r2SCAN predicts that a (10-11)-oriented surface of ilmenite TiCdO3 (R-3, no. 148) (4.3 Å film) has a theoretical E_g^dir of 3.175 eV. Experiment gives TiCdO3 (R-3) a band gap of 4.0 eV (film, 151.04 nm, UV-Vis transmission). SevenNet-l3i5 (machine-learned potential) predicts that a (11-20)-oriented surface of LiSbO3 (R-3, no. 148) (10.4 Å film) has a surface energy σ of 1.2 J m⁻². PBE gives HgCdMg2Te4 (Cm, no. 8) a minimum atomic pair distance r_min of 2.812 angstrom. PET-OMat-S (machine-learned potential) predicts that Ni substituting for Fe in LiFeP (P4/nmm) (1 in 8) has a ΔE_sub of -0.2 eV. PBEsol predicts that Ba2ZrTiO6 (P4mm) has a theoretical band gap of 2.4 eV. Measurements on Ba2ZrTiO6 (alloy, Pm-3m) find a band gap of 3.3 eV (diffuse reflectance). revTPSS gives Mo3Si5C8 (P3m1, no. 156) a N(E) within ~0.4 eV of E_F of 0.400 states/eV per atom. PET-MAD-S 1.6 (machine-learned potential) predicts that neutral N at an interstitial site (N_i) in ordered In0.2Al0.8 (I4/mmm, no. 139) (25-atom cell, In-rich) has an E_f of -0.8 eV. HSE06@PBE gives orthorhombic SnCd2O4 a theoretical band gap of 1.8 eV. PBE+D3(BJ) gives a neutral In vacancy defect (Vac_In) in InSb (P3m1, no. 156) (36-atom cell, In-rich) (remark: doubtful: it includes the strain energy of another functional's geometry) an E_f of 2.5 eV. PBE gives the (110) surface of AlTaO4 (I41md) (6.9 Å film) a surface energy σ of 1.0 J m⁻². HSE06 gives neutral antisite Se on the Si sublattice (Se_Si) in AlCuSiSe4 (I-4, no. 82) (35-atom cell) a theoretical largest spacing between adjacent energy levels near the Fermi level of 1.485 eV and a theoretical HOMO-LUMO energy gap ΔE_HL of 1.485 eV. PBEsol gives a (1 0 0)-oriented surface of o-HfO2 (Pca21, no. 29) (5.2 Å film) an ionization potential of 7.4 eV.